PBEsol predicts that TiCoNi2 (space group P4/mmm) (+2% biaxial strain in the (001) plane, other dimensions held) has an orbital magnetic moment μL of the most magnetic species of 0.032 μ_B, an E_strain of 12.08 meV atom⁻¹ and an avg. in-plane stress (+ = tension) of 8.748 GPa. optPBE-vdW gives FeCoPt5 (space group R3m) (+0.5% uniaxial strain along [0001]) an electronic density of states near the Fermi level (within about 0.2 eV) of 1.016 states/eV per atom, a near-EF spin polarization of -21.23 % and a max. atomic spin moment ms of 2.893 μ_B. SevenNet-l3i5 (machine-learned potential) gives Al7As3Bi4 (space group R3m) an enthalpy of formation of -0.1 eV per atom. HSE12s predicts that CrBiS2 (space group C2/m) has a magnetic moment per atom of 0.0 μ_B/atom. PET-OMAD-S (machine-learned potential) gives Sn5SSe3Te (space group I4mm) (+2% uniaxial strain along [001]) a V/N of 27 A^3/atom. PET-OMat-S (machine-learned potential) gives HfZr3P4 (space group P-6m2) (P-6m2 order with 20% unlike pairs) an energy relative to the ordered P-3m1 structure of -0.761 meV atom⁻¹. HSE06 gives YAuOS (space group Cmme) (+2% biaxial strain in the (001) plane, other dimensions held) a calculated electronic band gap of 1.3 eV. r2SCAN predicts that Ta4WTe10 (space group R3m) (remark: doubtful: it includes the strain energy of another functional's geometry) has an enthalpy of formation of -0.3 eV per atom. PBEsol gives Cd3AsCl3 (space group Pm) a modulus of rigidity (Hill average) of 6.40 GPa, a polycrystalline Young's modulus (Hill) of 16.94 GPa, a ν_VRH of 0.323, a longitudinal acoustic velocity (polycrystalline average) of 2.498 km/s and a S-wave velocity of the polycrystalline material of 1.279 km/s. HSE06 gives BeCd3S4 (space group I-42m) (+1% uniaxial strain along [110]) a calculated Eg (direct) of 2.696 eV, a harmonic mean of the directional hole effective masses of 0.445 m_e, an E_strain of 0.432 meV atom⁻¹ and an axial stress under uniaxial loading (tensile positive) of 0.718 GPa. CHGNet 0.3.0 (machine-learned potential) predicts that spinel cadmium aluminate (at 4 GPa) has a modulus of rigidity (Hill average) of 47.09 GPa, a polycrystalline Young's modulus (Hill) of 131.0 GPa, an elastic stiffness constant C11 of 228.8 GPa, an elastic stiffness constant C12 of 185.5 GPa, an elastic stiffness constant C44 of 78.69 GPa and a ν_VRH of 0.391. HSE06+D3 gives C7H5P (space group Pc) a calculated Eg (direct) of 4.147 eV, a modulus of rigidity (Hill average) of 3.00 GPa, a polycrystalline Young's modulus (Hill) of 7.89 GPa and a ν_VRH of 0.314. In experiments on unstrained MoB2 (P6/mmm), the volume is 8.27 Å³/atom (diffraction). PBEsol gives alpha-molybdenum diboride (+1% uniaxial strain along [1-100]) a V/N of 9 A^3/atom. r2SCAN predicts that TiTaNiAl5 (space group P4/mmm) has an electronic density of states near the Fermi level (within about 0.2 eV) of 0.604 states/eV per atom, a near-EF spin polarization of 15.41 %, a modulus of rigidity (Hill average) of 83.80 GPa, a polycrystalline Young's modulus (Hill) of 208.1 GPa, an elastic stiffness constant C11 of 206.2 GPa and an elastic stiffness constant C12 of 128.1 GPa. Measurements on TiO2 (C2/m) find a = 12.179, b = 3.741, c = 6.525 Å (powder, diffraction, on the paper's own axes). Measurements on unstrained TiO2 (TiO2(B), monoclinic, C2/m) find a density of 3.73 g/cm³. r2SCAN gives titanium dioxide(B) (+0.5% uniaxial strain along [100]) a length of lattice vector a of 12.27 Å, a b-axis lattice constant of 3.737 Å, a unit cell dimension c of 6.555 Å, a D_calc of 3.692 g/cc, a nearest-neighbor distance averaged over all atoms of 1.856 Å and a shortest bond length from O to its first coordination sphere of 1.770 Å. r2SCAN gives Pd6CuAuIn2 (space group P-1) (-0.8% biaxial strain in the (001) plane) an electronic density of states near the Fermi level (within about 0.4 eV) of 0.368 states/eV per atom, an E_strain of 1.742 meV atom⁻¹ and an avg. in-plane stress (+ = tension) of -2.293 GPa. PBEsol gives Mn2PtPdNi2 (space group P4/mmm) a calculated electronic band gap of 0.0 eV. Measurements on unstrained GeS2 (amorphous, glass) find an optical gap of 3.2 eV (approximate). LDA+SOC predicts that GeS2 (space group I-42d) (+3% uniaxial strain along [001]) has a calculated electronic band gap of 2.5 eV. PBEsol+DMFT gives NiAu2CuIn2 (space group P3m1) a maximum long-time d-shell magnetic moment in the paramagnetic phase of 0.068 μ_B, a largest instantaneous d-shell magnetic moment of 0.939 μ_B and a mass enhancement factor of 1.184. PET-OMAD-S (machine-learned potential) predicts that HfNi2Ru4Zn (space group Amm2) has a V/N of 13 A^3/atom. Stillinger-Weber (force field) gives Hg4STe3 (space group P-43m) (+1.5% biaxial strain in the (001) plane) a V/N of 32 A^3/atom. PBEsol gives LiNbO3-type ZnSnO3 (space group R3c) (+2.4% uniaxial strain along [1-100]) an electron effective mass m* of 0.18 m_e. HSEsol+SOC gives Ni2Pd2Au3In2 (space group P1) (P1 order) (remark: doubtful: it includes the strain energy of another functional's geometry) an energy relative to the ordered Cm structure of -14.26 meV atom⁻¹. r2SCAN gives Mn7Sn (space group Fm-3m) a D_calc of 6.432 g/cc, a nearest-neighbor distance averaged over all atoms of 2.843 Å, a length of lattice vector a of 8.040 Å and an average of the 12 shortest interatomic distances from the Sn site of 2.843 Å.